## Y4Cu4Se3STe4 (space group Pm)
PBEsol results
frequency of the lowest Γ-point optical mode (negative values denote imaginary frequencies): 26.91 cm^-1

## CoSn (space group P21/c)
PET-OMat-S (machine-learned potential) results
formation enthalpy: 0.09 eV/atom
experiment: CoSn (P6/mmm): formation enthalpy -7 kcal/mol (298 K)

## YZnPS (space group R-3m)
HSE06+D3 results
average volume per atom: 21.9 A^3/atom

## C7H5AtO2 (space group P21)
PET-MAD-S 1.6+D3(BJ) (machine-learned potential) results
average volume per atom: 12.0 A^3/atom

## SnWSSe3 (space group Pm)
LAK results
DOS within ~0.2 eV of EF: 0.233 states/eV per atom

## paraelectric BaAl2O4, biaxially strained by -1.2% in the (0001) plane
optPBE-vdW results
average volume per atom: 15.0 A^3/atom
experiment: unstrained BaAl2O4 (P6322): volume 14.82 Å³/atom (diffraction)

## LiAgB2S4 (space group I-4)
PBEsol results
formation enthalpy: -0.57 eV/atom

## Sc2NaAgTe4 (space group Ima2)
r2SCAN results
calculated E_gap: 0.91 eV

## Hf3Te2 (space group I4/mmm), biaxially strained by +2.4% in the (001) plane
TASK results
DOS within ~0.2 eV of EF: 0.407 states/eV per atom

## V4Mn3 (space group R-3m)
SG4 results
average volume per atom: 11.7 A^3/atom

## K2CdGe (space group Cmcm), on the lattice of K2CdSn
r2SCAN results
GH: 6.27 GPa
polycrystalline Young's modulus (Hill): 15.26 GPa
VRH Poisson's ratio: 0.218
longitudinal wave velocity of the polycrystalline aggregate: 2.451 km/s
vt (polycrystal): 1.472 km/s

## RhAgIr6 (space group P4/mmm)
HSE12s results
compression modulus: 332 GPa

## Ca3PClBr2 (space group P4/mmm), on the lattice of Ca3AsClBr2
PBEsol results
electron effective mass m*: 0.41 m0

## Pd4Cd3 (space group R-3)
PBEsol+DMFT results
largest local d moment surviving at long times in the paramagnet: 0.008 Bohr magnetons
maximum equal-time d-shell moment: 0.501 Bohr magnetons
quasiparticle mass enhancement 1/Z: 1.001

## ScZrCoZn (space group P4mm)
MACE-MPA-0 (machine-learned potential) results
frequency of the lowest Γ-point optical mode (negative values denote imaginary frequencies): 92.76 cm^-1

## Fe3CoNi12 (space group P4/mmm)
SevenNet-0 (machine-learned potential) results
remark: without LO-TO splitting
ω_max(Γ): 297 cm^-1

## Sc3In3Sb2Se4 (space group P-1)
TM results
remark: doubtful: it includes the strain energy of another functional's geometry
formation enthalpy: -0.87 eV/atom

## In6AlSb7 (space group R3)
evGW@r2SCAN results
calculated smallest valence-to-conduction band gap at the same k-point: 0.372 eV

## stannite-type Cu2CdSnSe4, -1% strain applied along the [100] axis
SevenNet-l3i5 (machine-learned potential) results
strain energy per atom: 0.234 meV/atom
uniaxial stress σ (positive in tension): -0.288 GPa

## Ba2NiPtRu2Ge4 (space group P-4m2), +0.75% biaxial strain in the (001) plane
r2SCAN results
average volume per atom: 21.4 A^3/atom

## CSe2 (space group P42/mnm)
MACE-MPA-0+D3(BJ) (machine-learned potential) results
formation enthalpy: 0.70 eV/atom

## TiAl2 (space group P6422)
r2SCAN results
average volume per atom: 16.6 A^3/atom
experiment: TiAl2 (Cmmm): volume 16.09 Å³/atom (diffraction)

## Rh5Al3 (space group Cmmm)
PBEsol results
DOS within ~0.2 eV of EF: 0.627 states/eV per atom

## Ag2AsOF5 (space group Imm2)
DD-RSH-CAM results
reflectivity at 589 nm: 2.905 %
n(589 nm): 1.411
imaginary part of the refractive index at 589 nm: 0.000
n(193 nm): 1.512
imaginary part of the refractive index at 193 nm: 0.002

## Hf5Mn4Fe (space group P4/mmm)
PBEsol results
formation enthalpy: -0.21 eV/atom

## LaPtNi3Pd (space group Imma)
SevenNet-0 (machine-learned potential) results
average volume per atom: 16.0 A^3/atom

## CoTeMoO6 (space group P21212)
HSE06 results
remark: not the ground state
maximum local spin moment: 2.705 Bohr magnetons
experiment: ordered moment 3.13 μB (for Co, 10 K, powder neutron diffraction)

## AgSbS16F6 (space group C2/c), at 2 GPa
HSE06+D3(BJ) results
remark: without LO-TO splitting
ω_max(Γ): 663 cm^-1

## TiVPtS6 (space group Cm), biaxially strained by -1% in the (010) plane
r2SCAN+rVV10 results
total magnetic moment per atom: 0.11 Bohr magnetons per atom

## Pd2Zn3 (space group P-3m1)
BEEF-vdW results
formation enthalpy: -0.36 eV/atom

## Sc3RuIr2Al3 (space group P-62m)
LDA results
remark: doubtful
DOS within ~0.2 eV of EF: 0.764 states/eV per atom

## Br3F (space group Cmc21), at 2 GPa
r2SCAN+D3(BJ) results
electron effective mass m*: 0.49 m0